{"compound": "CrMoFe", "space_group": "Cmmm", "method": "MACE-MPA-0 (machine-learned potential)", "cell volume per atom [Å³/atom]": 13.1}
{"compound": "Na2CrO4", "space_group": "I-42m", "method": "r²SCAN", "cell volume per atom [Å³/atom]": 17.4, "measured": "Na2CrO4 (Cmcm): volume = 13.84 Å³/atom (diffraction)"}
{"compound": "Ba2Cu2O3", "space_group": "C2/m", "method": "SG4", "cell volume per atom [Å³/atom]": 20.5}
{"compound": "RbTlI2", "space_group": "R-3m", "method": "SevenNet-l3i5 (machine-learned potential)", "cell volume per atom [Å³/atom]": 48.4}
{"compound": "Ti3MoSi4", "space_group": "Cmc21", "method": "r²SCAN", "cell volume per atom [Å³/atom]": 14.5}
{"compound": "Al3AsSb2", "space_group": "P63mc", "method": "PBEsol", "cell volume per atom [Å³/atom]": 27.1}
{"compound": "AlPS4", "space_group": "C2/m", "method": "rVV10", "cell volume per atom [Å³/atom]": 20.8, "measured": "AlPS4 (P222): volume = 23.99 Å³/atom (diffraction)"}
{"compound": "anti-K2NiF4-type K4OBr2", "method": "r²SCAN", "cell volume per atom [Å³/atom]": 31.2, "measured": "volume = 31.25 Å³/atom (diffraction)"}